{"formula": "dipotassium tetraborate (K2B4O7)", "sg": "P-1", "xc": "LDA", "computed Eg^dir [eV]": 5.00}
{"formula": "1T-PtS2", "sg": "P-3m1", "case": "on the r2SCAN+rVV10 structure", "xc": "PBE0", "remark": "it relaxed far from the starting structure", "computed Eg^dir [eV]": 2.26}
{"formula": "Cs2In2Te6O16", "sg": "P-1", "case": "with r2SCAN cell and atomic positions", "xc": "r2SCANh", "computed Eg^dir [eV]": 4.32}
{"formula": "Ga5Ba4LiSe12", "sg": "P-42_1c", "case": "using the r2SCAN-rVV10 relaxed structure", "xc": "HSE", "computed Eg^dir [eV]": 2.93}
{"formula": "copper(II) aluminate spinel", "xc": "r2SCAN0", "computed Eg^dir [eV]": 4.44}
{"formula": "InSb2S4Cl", "sg": "C2/m", "case": "on the r2SCAN+rVV10 structure", "measured": "band gap = 1.8 eV (UV-vis diffuse reflectance)", "xc": "CAM-B3LYP", "computed Eg^dir [eV]": 4.77}
{"formula": "BiCuOSe", "sg": "P4/nmm", "case": "on the r2SCAN structure", "xc": "B3LYP", "computed Eg^dir [eV]": 1.58}
{"formula": "CdTbCsSe3", "sg": "Cmcm", "measured": "band gap = 2.67 eV (single crystal, (010) face)", "xc": "B3LYP", "remark": "4f levels left out", "computed Eg^dir [eV]": 3.26}
{"formula": "Ba2V2Te2O11", "sg": "P21/m", "case": "on the r2SCAN structure", "xc": "CAM-B3LYP", "computed Eg^dir [eV]": 7.71}
{"formula": "CsYTe3O8", "sg": "R-3", "case": "on the r2SCAN structure", "xc": "HSE06 with spin-orbit coupling", "computed Eg^dir [eV]": 4.70}
{"formula": "anti-La2O3-type Mg3Sb2", "xc": "HSEsol", "computed Eg^dir [eV]": 1.76}
{"formula": "marcasite-type ruthenium diarsenide", "sg": "Pnnm", "case": "with r2SCAN cell and atomic positions", "xc": "DD-RSH-CAM with spin-orbit coupling", "computed Eg^dir [eV]": 1.35}
{"formula": "manganese selenophosphate (MnPSe3)", "sg": "R-3", "case": "using the r2SCAN-rVV10 relaxed structure", "measured": "band gap = 2.5 eV", "xc": "G0W0 from r2SCAN+U", "computed Eg^dir [eV]": 2.98}
{"formula": "CsCdAuS2", "sg": "Cmme", "xc": "vdW-DF-cx", "computed Eg^dir [eV]": 2.34}
{"formula": "Li2SiO3", "sg": "Cmc21", "case": "on the r2SCAN structure", "xc": "HLE17", "computed Eg^dir [eV]": 6.89}
{"formula": "Mn2CaO4 marokite", "xc": "vdW-DF3-opt2", "computed Eg^dir [eV]": 1.41}
{"formula": "LiV3O8", "sg": "P21/m", "xc": "r²SCAN", "computed Eg^dir [eV]": 2.24}
{"formula": "Cd12Ge17B8O58", "sg": "P-4", "case": "on the r2SCAN structure", "xc": "PBEsol-1/2", "computed Eg^dir [eV]": 4.22}
{"formula": "monoclinic MnCuO2", "xc": "r2SCAN+D3", "computed Eg^dir [eV]": 1.08}
{"formula": "thallium selenide iodide (Tl6SeI4)", "sg": "P4/mnc", "measured": "band gap = 1.86 eV", "xc": "PBE+D3", "computed Eg^dir [eV]": 1.43}
{"formula": "alpha-tetraphosphorus trisulfide", "sg": "Pnma", "xc": "OFR2", "computed Eg^dir [eV]": 2.51}
{"formula": "FeLa4Sb2Se10", "sg": "Pbcm", "case": "using the r2SCAN-rVV10 relaxed structure", "xc": "PBE0", "computed Eg^dir [eV]": 2.41}
{"formula": "Ruddlesden–Popper Sr3Ti2O7", "sg": "I4/mmm", "xc": "r2SCANh", "computed Eg^dir [eV]": 3.49}
{"formula": "niobium(V) bromide (NbBr5)", "sg": "P-1", "xc": "revTPSS", "remark": "it relaxed far from the starting structure", "computed Eg^dir [eV]": 1.84}
{"formula": "alamosite (lead(II) metasilicate)", "xc": "optB88-vdW", "computed Eg^dir [eV]": 3.11}
{"formula": "pyrochlore neodymium zirconium oxide", "xc": "HSEsol", "remark": "4f levels left out", "computed Eg^dir [eV]": 5.13}
{"formula": "AuTeI", "sg": "P21/c", "case": "on the r2SCAN+rVV10 structure", "measured": "optical gap = 0.9 eV (approximate value, spectral reflectance)", "xc": "DD-RSH-CAM with spin-orbit coupling", "computed Eg^dir [eV]": 1.33}
{"formula": "L21 VRu2Si", "xc": "r2SCAN0", "computed Eg^dir [eV]": 1.86}
{"formula": "B1 lanthanum monophosphide", "case": "using the r2SCAN-rVV10 relaxed structure", "xc": "HSE", "computed Eg^dir [eV]": 0.49}
{"formula": "chalcopyrite magnesium silicon diphosphide", "measured": "band gap = 2.03 eV (chalcopyrite, 298 K, pseudodirect, E perpendicular to c, photoconductivity)", "xc": "rev-vdW-DF2", "computed Eg^dir [eV]": 1.33}
{"formula": "CTGS (calcium tantalum gallium silicate)", "xc": "HSE06, corrected for spin-orbit coupling", "computed Eg^dir [eV]": 5.97}
{"formula": "CeNaP2Se6", "sg": "P2_1/c", "case": "using the r2SCAN-rVV10 relaxed structure", "xc": "B3LYP", "computed Eg^dir [eV]": 3.27}